Task: estimate the DFT-r2SCAN result for Ba1 Mo1 O8 P2 (P-3m1).
Answer: N(E) within ~0.4 eV of EF 0.212 states/eV per atom, spin polarisation of the electronic states near the Fermi level 100 % and largest local magnetic moment (spin contribution) 1.118 μ_B
In experiments on Ba1 Mo1 O8 P2 (C2/m), the ordered moment is 1.42 μB (for Mo, with a calculated covalent form factor, at 1.5 K, by neutron diffraction, on a powder).

Task: estimate the DFT-PBE result for As1 Mn2 P1 (Pmn2_1) (remark: doubtful: the average over energy may be far from the value at the Fermi level itself, and can even change the other way).
Answer: N(E) within ~0.2 eV of EF 0.536 states/eV per atom

Task: estimate the rVV10 result for Mo2 Se7 Te1 W2 (Cm) ((100) in-plane biaxial strain of +1.5%).
Answer: theoretical E_gap 0.7 eV

Task: estimate the DFT-PBEsol result for Lu2 O7 Si2 (C2/m) ((010) in-plane biaxial strain of -1%).
Answer: a-axis length 6.678 angstrom, lattice constant b 8.933 angstrom, unit cell dimension c 4.693 angstrom, density 6.284 g/cc, average nearest-neighbour interatomic distance 1.735 angstrom and min. Si–1NN distance 1.627 angstrom
Experiment gives Lu2 O7 Si2 (C2/m) a = 6.762, b = 8.835, c = 4.711 Å (293 K, X-ray diffraction, on the paper's own axes). Experiment gives unstrained Lu2 O7 Si2 (thortveitite type, monoclinic, C2/m) a density of 6.23 g/cm³.

Task: estimate the MACE-MPA-0 (machine-learned potential) result for Mg6S2Se3Te (P3m1).
Answer: bulk modulus 47 GPa

Task: estimate the DFT-PBEsol result for Au2 I1 S3 (R-3m).
Answer: N(E) within ~0.4 eV of EF 0.569 states/eV per atom

Task: estimate the PET-OMat-S (machine-learned potential) result for Al1 N2 Y1 (R-3m) (remark: without LO-TO splitting).
Answer: highest phonon wavenumber at q = 0 (without LO–TO splitting) 607 cm-1

Task: estimate the DFT-PBE result for C2 Nb1 Ta1 (P4/mmm) (lattice fixed to that of TaNbN2).
Answer: N(E) within ~0.2 eV of EF 0.320 states/eV per atom

Q: What does DFT-r2SCAN give for a 2D sheet of Mo1 Se4 Ta1?
A: The N(E) within ~0.2 eV of EF is 0.522 states/eV per atom.

Q: What does DFT-r2SCAN give for H2 O6 Te1 Zr1 (R-3) (external pressure of 16 GPa) (remark: doubtful)?
A: The mh* (harmonic average over directions) is 1.081 m_e.

Q: What does DFT-PBE give for Ge1 Pt4 Sn1 (P-6m2)?
A: The N(E) within ~0.2 eV of EF is 0.525 states/eV per atom.

Task: estimate the DFT-PBEsol result for FeCoO2 (P3m1) (+0.75% uniaxial strain along [0001]).
Answer: net magnetic moment μ 1.7 Bohr magnetons per atom

Q: What does PET-OMat-S+D3(BJ) (machine-learned potential) give for Be1 Se2 Zn1 (P3m1) (shear strain of +1.5% between the [0001] and [11-20] directions)?
A: The energy difference ΔE with respect to the unstrained lattice is 0.483 meV/atom and the shear component of the stress tensor is 0.503 GPa.

Task: estimate the DFT-PBE result for Au1 Pd5 Sn2 (Amm2).
Answer: N(E) within ~0.2 eV of EF 0.416 states/eV per atom

Task: estimate the PET-OMAD-S+D3(BJ) (machine-learned potential) result for chalcopyrite AgAlSe2 (I-42d) ((100) in-plane biaxial strain of -4.5%) (remark: without LO-TO splitting).
Answer: highest phonon wavenumber at q = 0 (without LO–TO splitting) 382 cm-1

Task: estimate the HSE06@PBE result for β-Ca3Al2N4 (uniaxial [001] strain of +2%, laterally clamped).
Answer: theoretical E_gap 4.0 eV

Q: What does MACE-MPA-0+D3(BJ) (machine-learned potential) give for Bi1 Cu1 Mn2 Se4 (Cm)?
A: The formation enthalpy is -0.3 eV atom⁻¹.

Q: What does DFT-PBE give for Li1 Na1 Nb2 O6 (R3)?
A: The theoretical E_gap is 3.2 eV.

Q: What does MACE-MPA-0+D3(BJ) (machine-learned potential) give for Se5 Te3 W4 (Cm)?
A: The volume per atom is 22 Å3/atom.

Task: estimate the DFT-r2SCAN result for Cl6 Cu1 K2 Pb1 (Fm-3m).
Answer: volume per atom 28 Å3/atom

Task: estimate the DFT-PBE result for Al7 Ni1 (I4/mmm).
Answer: N(E) within ~0.2 eV of EF 0.324 states/eV per atom

Task: estimate the DFT-HSE06 result for LuCrO3 (R-3c).
Answer: theoretical E_gap 4.6 eV

Q: What does DFT-PBEsol give for Bi3Sb2Te5 (R-3m) (at 1.5 GPa)?
A: The volume change is -2.874 %.

Q: What does DFT (LDA) give for Cd1 Mn1 (Pm-3m)?
A: The N(E) within ~0.4 eV of EF is 0.716 states/eV per atom and the largest local magnetic moment (spin contribution) is 3.201 μ_B.